| compound | symmetry | case | measured | theory | remark | V/N [A^3/atom] |
|---|---|---|---|---|---|---|
| cubic Ga<sub>4</sub>As<sub>3</sub>P | P-43m, No. 215 | - | - | GFN1-xTB (tight binding) | - | 24 |
| rock-salt YAs | Fm-3m, No. 225 | - | volume 24.21 Å³/atom (diffraction) | SevenNet-l3i5 (machine-learned potential) | - | 25 |
| orthorhombic Fe<sub>2</sub>Pt<sub>3</sub>Ni<sub>3</sub> | Cmmm, No. 65 | uniaxial strain ε = +1.5% along [010] | - | EAM (force field) | - | 12 |
| trigonal CSi<sub>3</sub> | P3m1, No. 156 | - | - | GGA-PBEsol | - | 15 |
| monoclinic HfTiMo<sub>2</sub> | P2/m, No. 10 | at a pressure of 6 GPa | - | BLYP | - | 17 |
| Ga7AlAs8 | Cm | +1% biaxial strain in the (100) plane | - | GFN1-xTB (tight binding) | - | 24 |
| tetragonal Fe<sub>5</sub>Pt<sub>2</sub>Ni<sub>3</sub> | P4/mmm, No. 123 | (001) in-plane biaxial strain of -1% | - | PET-OMat-S (machine-learned potential) | - | 12 |
| B3 BeS | - | - | - | GGA-PBEsol | - | 14 |
| cubic K<sub>2</sub>RbBiCl<sub>6</sub> | Fm-3m, No. 225 | - | - | GGA-PBEsol | - | 37 |
| AuAgAl | R3m | - | - | GGA-PBEsol | - | 16 |
| cubic Li<sub>2</sub>O | Fm-3m, No. 225 | - | volume 8.19 Å³/atom (diffraction) | PET-OMAD-S (machine-learned potential) | - | 8 |
| orthorhombic HfZr<sub>2</sub>TiO<sub>8</sub> | Cmm2, No. 35 | (001) in-plane biaxial strain of +2.4% | - | GGA-PBEsol | - | 12 |
| rhombohedral Mg<sub>4</sub>SSe<sub>3</sub> | R3m, No. 160 | - | - | LDA+U | - | 24 |
| rock-salt CdO | - | - | volume 12.94 Å³/atom (diffraction) | optB88-vdW | - | 14 |
| Ru3Ni | Pmmm | at 5 GPa | - | rev-vdW-DF2 | - | 13 |
| TiTaRuNi | F-43m | at 2 GPa | - | MACE-MPA-0 (machine-learned potential) | - | 15 |
| trigonal WMo<sub>3</sub>N<sub>4</sub> | P-3m1, No. 164 | (0001) in-plane biaxial strain of +2% | - | GGA-PBEsol | - | 10 |
| B20 NiSi | - | - | NiSi (Pnma): volume 12.09 Å³/atom (diffraction) | DFT-LDA | - | 11 |
| MoSi2-type Hf<sub>2</sub>Cu | - | (001) in-plane biaxial strain of -1.6% | unstrained Hf2Cu (I4/mmm): volume 18.64 Å³/atom (diffraction) | r²SCAN | - | 18 |
| tetragonal HfSnO<sub>4</sub> | P4/mmm, No. 123 | - | - | PET-OMat-S (machine-learned potential) | - | 11 |
| trigonal Cd<sub>3</sub>SeTe<sub>2</sub> | P-3m1, No. 164 | - | - | PET-MAD-S 1.6 (machine-learned potential) | - | 26 |
| rock-salt HfN | Fm-3m | - | volume 11.53 Å³/atom (diffraction) | GGA-PBEsol | - | 11 |
| NiCuAl3 | P3m1 | at 5 GPa | - | PET-OMat-S (machine-learned potential) | - | 14 |
| monoclinic HfIr<sub>2</sub>NiSi<sub>4</sub> | Pm, No. 6 | (010) in-plane biaxial strain of +1.6% | - | GGA-PBE | - | 15 |
| orthorhombic In<sub>2</sub>Ga<sub>2</sub>AlN<sub>5</sub> | C222<sub>1</sub>, No. 20 | uniaxial strain ε = -1% along [010] | - | CHGNet 0.3.0+D3(BJ) (machine-learned potential) | - | 13 |
| hexagonal InSe | P6<sub>3</sub>/mmc, No. 194 | - | - | PBE+rVV10L | - | 26 |
| Co4GeSi3 | R3 | +1% biaxial strain in the (0001) plane | - | MACE-MPA-0 (machine-learned potential) | - | 11 |
| cubic Co<sub>3</sub>O<sub>4</sub> | Fd-3m, No. 227 | (111) in-plane biaxial strain of -2.25% | unstrained Co3O4 (Fd-3m): volume 9.37 Å³/atom (diffraction) | GGA-PBEsol | not the ground state | 9 |
| Mn | I4/mmm | - | Mn (I-43m): volume 12.21 Å³/atom (298 K, diffraction) | MACE-MPA-0 (machine-learned potential) | doubtful | 11 |
| Eu3CdO4 | Pm-3m | - | - | GGA-PBE | - | 16 |
| monoclinic TaVSi<sub>4</sub> | P2, No. 3 | (001) in-plane biaxial strain of +3% | - | DFT-LDA | - | 14 |
| SrCaCo2O4 | I4/mmm | +1.5% biaxial strain in the (110) plane | - | GGA-PBE | - | 13 |